Calculated properties

* MnP-type NiSi, biaxial ε∥ = +4.5%, (001) plane: r²SCAN atomic volume 12.4 Å^3/atom [expt.: unstrained NiSi (Pnma): volume 12.09 Å³/atom (diffraction)]
* anti-ThCr2Si2-type Er2BiO2: CHGNet 0.3.0 (machine-learned potential) atomic volume 19.5 Å^3/atom
* tantalum carbide (Ta6C5) [C2/m, No. 12], biaxial ε∥ = -1%, (001) plane: PBEsol atomic volume 11.6 Å^3/atom
* Sn2SiGe2 [R3m, No. 160], P = 8 GPa: PBEsol atomic volume 23.9 Å^3/atom
* zirconium tantalum silicide (Zr2TaSi6) [C222, No. 21]: PET-OMat-S (machine-learned potential) atomic volume 16.0 Å^3/atom
* La2NiP2 [I4/mmm]: LDA atomic volume 23.3 Å^3/atom
* In2AlPAs2 [Cm]: PBEsol atomic volume 25.3 Å^3/atom
* zinc magnesium oxide (Zn2MgO3) [P-3m1, No. 164]: SG4 atomic volume 9.6 Å^3/atom
* zinc blende ZnSe [F-43m, No. 216], +3% uniaxial deformation along [001]: r2SCAN+D3(BJ)-ATM atomic volume 22.6 Å^3/atom [expt.: unstrained ZnSe (F-43m): volume 22.55 Å³/atom (diffraction)]
* delafossite AgInO2 [R-3m], +1.2% uniaxial strain along [1-100]: r²SCAN atomic volume 14.8 Å^3/atom [expt.: unstrained AgInO2 (R-3m): volume 14.63 Å³/atom (diffraction)]
* VTaCSe2 [P3m1, No. 156], biaxial ε∥ = +0.75%, (11-20) plane: rVV10 atomic volume 16.9 Å^3/atom
* Sc4Ga3Si5 [Cm]: r²SCAN atomic volume 17.3 Å^3/atom